1. HfTaC2 in P4/mmm, on the lattice of VTaC2: r²SCAN electronic density of states near the Fermi level (within about 0.2 eV) 0.228 states/eV per atom, mean magnitude of the group velocity on the Fermi surface 9.060 10⁵ m/s
2. La4CuAlO8 (lanthanum copper aluminum oxide) in C2/m, biaxially strained by -2.4% in the (010) plane: PBEsol volume per atom 13.0 Å3/atom
3. ZrSiO4 in P2: r²SCAN0 calculated energy gap 7.42 eV; vs measured: ZrSiO4 (phase not stated): band gap = 6.5 eV (approximate)
4. Pt2Ge (platinum germanide) in P63/mmc: PET-OMat-S (machine-learned potential) volume per atom 16.0 Å3/atom
5. In6WO12 (indium tungsten oxide) in R-3, biaxially strained by +1.5% in the (0001) plane: PBEsol volume per atom 12.5 Å3/atom; vs measured: unstrained In6WO12 (R-3): volume = 12.19 Å³/atom (diffraction)
6. Ru-Co-Ni compound Ru2Co3Ni3 in P-4m2: LDA (remark: doubtful: it includes the strain energy of another functional's geometry) ΔEf 0.15 eV/atom
7. Ge3Si3N8 in C2, +1.2% uniaxial strain along [100]: PBE strain energy Es 1.516 meV/atom, uniaxial normal stress (compression negative) 3.960 GPa
8. InGaSbAs in R3m: r²SCAN ΔEf -0.22 eV/atom